Computed values

Formula	Symmetry	System	Method	Remark	Result	measured
H6HfK2	P-62m, #189	-	r²SCAN	-	computed widest band gap in the vicinity of the Fermi level 4.236 eV; computed gap between the highest occupied and lowest unoccupied levels 4.236 eV	-
Al2As5BGa2	R3m, #160	-	HSE	-	computed widest band gap in the vicinity of the Fermi level 0.893 eV; computed gap between the highest occupied and lowest unoccupied levels 0.893 eV	-
Cd3Se2Te4Zn3	P3m1, #156	Hg atom occupying a Cd lattice site (HgCd) (site 1 of 3), 1 in every 12 substituted	HSE	-	computed widest band gap in the vicinity of the Fermi level 1.061 eV; computed gap between the highest occupied and lowest unoccupied levels 1.061 eV	-
monoclinic tungsten(VI) oxide	P2_1/c, #14	-	r²SCAN	-	computed widest band gap in the vicinity of the Fermi level 1.823 eV; computed gap between the highest occupied and lowest unoccupied levels 1.823 eV	band gap 2.8 eV (n-type)
Ga2Al3As4Sb	Imm2	neutral H interstitial, 30-atom cell	HSE	-	computed widest band gap in the vicinity of the Fermi level 1.333 eV; computed gap between the highest occupied and lowest unoccupied levels 0.000 eV	-
cesium tetrafluoroaurate (CsAuF4)	C2/m, #12	Pt atom occupying an Au lattice site (PtAu) (site 2 of 2), 1 in every 4 substituted	DD-r2SCANH	doubtful	computed widest band gap in the vicinity of the Fermi level 5.190 eV	-
Mo3Na2O16Te3	C2, #5	neutral O vacancy defect (VO) (site 6 of 8), 24-atom host supercell	r2SCAN+rVV10	-	computed widest band gap in the vicinity of the Fermi level 1.639 eV; computed gap between the highest occupied and lowest unoccupied levels 1.031 eV	undoped Mo3Na2O16Te3 (C2): band gap 2.95 eV
BrCoSe	P-1, #2	S atom occupying a Se lattice site (SSe), 1 in every 12 substituted	HSE	-	computed widest band gap in the vicinity of the Fermi level 1.901 eV; computed gap between the highest occupied and lowest unoccupied levels 1.901 eV	-
AsP5	-	Te substituting for P (site 2 of 5) in a sheet, 1 in 25	HSE	-	computed widest band gap in the vicinity of the Fermi level 1.048 eV; computed gap between the highest occupied and lowest unoccupied levels 0.000 eV	-
silver aluminum oxide (AgAlO2)	Pna2_1, #33	Fe atom occupying an Al lattice site (FeAl), 1 in every 8 substituted	WC	-	computed widest band gap in the vicinity of the Fermi level 0.556 eV; computed gap between the highest occupied and lowest unoccupied levels 0.556 eV	undoped AgAlO2 (orthorhombic β, Pna21): band gap 2.95 eV
MgNiO3	R-3	-	GGA-PBEsol	-	computed widest band gap in the vicinity of the Fermi level 1.102 eV; computed gap between the highest occupied and lowest unoccupied levels 1.102 eV	-
CdHg3Zn4Te8	Pmm2	-	HSE	-	computed widest band gap in the vicinity of the Fermi level 1.018 eV; computed gap between the highest occupied and lowest unoccupied levels 1.018 eV	-
MnS6Te2	C2/m, #12	neutral interstitial F (F_i), 27-atom host supercell	HSEsol	-	computed widest band gap in the vicinity of the Fermi level 0.508 eV; computed gap between the highest occupied and lowest unoccupied levels 0.508 eV; cell spin magnetic moment 10 Bohr magnetons; maximum spin magnetic moment on a single atom 3.870 Bohr magnetons	-
InPSZn	R3m, #160	Ga atom occupying a Zn lattice site (GaZn), 1 in every 7 substituted	HSE	-	computed widest band gap in the vicinity of the Fermi level 0.682 eV; computed gap between the highest occupied and lowest unoccupied levels 0.203 eV; cell spin magnetic moment 1 Bohr magnetons; maximum spin magnetic moment on a single atom 0.285 Bohr magnetons	-
Cd2Hg3Te7Zn2	Cm, #8	neutral Te vacancy defect (VTe) (site 3 of 7), 42-atom host supercell	HISS	-	computed widest band gap in the vicinity of the Fermi level 0.862 eV; computed gap between the highest occupied and lowest unoccupied levels 0.862 eV	-
K2Mn3S4	P2/c	-	HSE	not the ground state	computed widest band gap in the vicinity of the Fermi level 2.450 eV; computed gap between the highest occupied and lowest unoccupied levels 2.450 eV; maximum spin magnetic moment on a single atom 4.468 Bohr magnetons	-